{"compound": "HfH2S2", "space_group": "C2/m", "system": "on the lattice of HfH2Se2", "method": "rev-vdW-DF2", "computed direct gap Eg,dir [eV]": 2.073}
{"compound": "AlGa₂As₃", "space_group": "I4̄m2, tetragonal", "system": "+2.4% biaxial strain parallel to (001)", "method": "HSE06@PBE", "computed direct gap Eg,dir [eV]": 1.228}
{"compound": "strontium orthovanadate", "space_group": "C2, monoclinic", "expt.": "Sr3V2O8 (rhombohedral, R-3m): optical gap = 3.85 eV (fundamental absorption boundary, optical absorption)", "method": "HSE06", "computed direct gap Eg,dir [eV]": 5.434}
{"compound": "C₂₄H₅₆BiI₉N₄", "space_group": "P1̄, triclinic", "system": "uniaxial strain ∥ [010]: +3%, transverse dimensions constant", "expt.": "unstrained C24H56BiI9N4 (P-1): optical gap = 1.58 eV (absorption onset)", "method": "r2SCAN+SOC", "computed direct gap Eg,dir [eV]": 2.175}
{"compound": "Nb3TeBr7", "space_group": "P3m1", "method": "rev-vdW-DF2", "computed direct gap Eg,dir [eV]": 0.665}
{"compound": "Ag2CaSiS4", "space_group": "Pmn21", "system": "+3% biaxial strain in the (001) plane", "method": "HSE06", "computed direct gap Eg,dir [eV]": 3.185, "median optical transition energy E_med [eV]": 7.059}
{"compound": "Cs2AuBi", "space_group": "Cmcm", "method": "HSE06", "computed direct gap Eg,dir [eV]": 1.296, "directional harmonic mean hole mass ⟨1/mh*⟩⁻¹ [m_e]": 1.357}
{"compound": "InLuO₃", "space_group": "Cmc2₁, orthorhombic", "method": "r2SCAN", "computed direct gap Eg,dir [eV]": 2.022}
{"compound": "SnZn4S3Se2", "space_group": "Imm2", "method": "r2SCAN", "computed direct gap Eg,dir [eV]": 1.449}
{"compound": "PbBr2", "space_group": "Pnma", "system": "on the lattice of PbCl2", "method": "DD-RSH-CAM", "computed direct gap Eg,dir [eV]": 4.377}
{"compound": "Cu₂Ga₂Sr₃O₅Se₂", "space_group": "I4/mmm, tetragonal", "system": "uniaxial strain ∥ [100]: +1%, transverse dimensions constant", "method": "HSE06", "computed direct gap Eg,dir [eV]": 0.971}
{"compound": "Ir₂As₃N", "space_group": "P2₁, monoclinic", "method": "HSE06", "computed direct gap Eg,dir [eV]": 0.931}
{"compound": "Ge₄SeTe₃", "space_group": "Pm, monoclinic", "system": "uniaxial strain ∥ [100]: +1.6%, transverse dimensions constant", "method": "GW (G0W0 from HSE06)", "computed direct gap Eg,dir [eV]": 0.520}
{"compound": "BiYBa₄O₈", "space_group": "Cmmm, orthorhombic", "system": "lattice parameters set to Ba₄YSbO₈ values", "method": "mBJ", "computed direct gap Eg,dir [eV]": 3.098}
{"compound": "HfZnO₃", "space_group": "R3c, rhombohedral", "method": "r2SCAN0", "computed direct gap Eg,dir [eV]": 6.655}
{"compound": "SnPb₃S₂Se₂", "space_group": "Pmm2, orthorhombic", "system": "uniaxial strain ε = +0.5% along [100]", "method": "HSEsol", "computed direct gap Eg,dir [eV]": 0.298}
{"compound": "In₃KSb₂Te₂", "space_group": "P4̄m2, tetragonal", "method": "B3LYP", "computed direct gap Eg,dir [eV]": 1.103}
{"compound": "CsRb3Cd4O2Se4", "space_group": "P1", "method": "HSE12s", "computed direct gap Eg,dir [eV]": 2.520}
{"compound": "zinc metatitanate", "space_group": "Pnma, orthorhombic", "expt.": "ZnTiO3 (R-3): band gap = 3.1 eV", "method": "PBEsol", "computed direct gap Eg,dir [eV]": 2.246}
{"compound": "AuNaSe", "space_group": "Cmcm, orthorhombic", "method": "HSEsol", "computed direct gap Eg,dir [eV]": 2.844}
{"compound": "carbon dioxide", "space_group": "R3̄c, rhombohedral", "system": "at a pressure of 2 GPa", "method": "RS-DDH", "computed direct gap Eg,dir [eV]": 11.60}
{"compound": "C₁₂Cl₈N₄S₂", "space_group": "C2/m, monoclinic", "method": "r2SCANh", "remark": "doubtful", "computed direct gap Eg,dir [eV]": 0.830}
{"compound": "Al₂PAs", "space_group": "R3m, rhombohedral", "method": "LDA", "computed direct gap Eg,dir [eV]": 2.118}
{"compound": "GaLiGeO₄", "space_group": "I4̄, tetragonal", "method": "HSE06", "computed direct gap Eg,dir [eV]": 5.239}
{"compound": "Cu₂B₂S₂TeSe", "space_group": "C2, monoclinic", "method": "DD-RSH-CAM+SOC", "computed direct gap Eg,dir [eV]": 2.299}
{"compound": "rhombohedral arsenic(III) telluride", "system": "uniaxial strain ε = +0.8% along [0001]", "expt.": "unstrained As2Te3 (C2/m): band gap = 1.0 eV (298 K)", "method": "HSE06+D3", "computed direct gap Eg,dir [eV]": 0.465}
{"compound": "Ca₂H₃Br", "space_group": "P3̄m1, trigonal", "system": "uniaxial strain ε = +1.6% along [0001]", "method": "r2SCAN", "computed direct gap Eg,dir [eV]": 2.585}
{"compound": "TlAlPAs", "space_group": "Cm", "method": "r2SCAN", "computed direct gap Eg,dir [eV]": 0.546}
{"compound": "In2Ga3Sb5", "space_group": "Cm", "expt.": "Ga0.6In0.4Sb (alloy, F-43m): band gap = 0.4 eV (polycrystal, 300 K, electrical and optical)", "method": "HSE06", "computed direct gap Eg,dir [eV]": 0.470}
{"compound": "Cu₃NaSe₂", "space_group": "R3̄m, rhombohedral", "system": "lattice parameters set to NaCu₃Te₂ values", "method": "r2SCAN", "remark": "doubtful: the gap is so narrow that the bands may be crossed or inverted", "computed direct gap Eg,dir [eV]": 0.071}
{"compound": "SrPbMo2O8", "space_group": "I-4", "system": "+1.6% uniaxial strain along [001], other dimensions held", "method": "RS-DDH", "computed direct gap Eg,dir [eV]": 5.399}
{"compound": "PbSbAsO6", "space_group": "P312", "method": "DD-RSH-CAM", "computed direct gap Eg,dir [eV]": 4.853}